First-principles data

crystal & space group & theory & volume [Å³/atom] & experimental value \\
\hline
TlTcO4 & I41/a & r2SCAN+rVV10 & 17 & - \\
9R-BaGeO3 & R-3m & r²SCAN & 13 & - \\
As$_3$YZr$_2$ & P$\bar{3}$m1, No. 164 & r2SCAN+rVV10 & 21 & - \\
Ag$_2$KS$_4$V & I$\bar{4}$2m, No. 121 & r2SCAN+rVV10 & 23 & - \\
K$_2$O$_4$W & C2/m, No. 12 & r²SCAN & 18 & volume = 18.36 Å³/atom (diffraction) \\
BaIn$_2$PbTl & I$\bar{4}$m2, No. 119 & r²SCAN & 33 & - \\
TlAg4Te4 & C2/m & r2SCAN+rVV10 & 28 & - \\
K2HgF4 & I4/mmm & r2SCAN+rVV10 & 19 & - \\
Ho$_3$Mg$_2$N$_4$ & R$\bar{3}$m, No. 166 & r²SCAN & 13 & - \\
Ca$_2$GaGe$_3$ & P6$_3$/mmc, No. 194 & r²SCAN & 23 & - \\
O$_9$SnW$_3$ & P6/mmm, No. 191 & r²SCAN & 14 & - \\
YSb2Te & P4/nmm & r2SCAN+rVV10 & 29 & - \\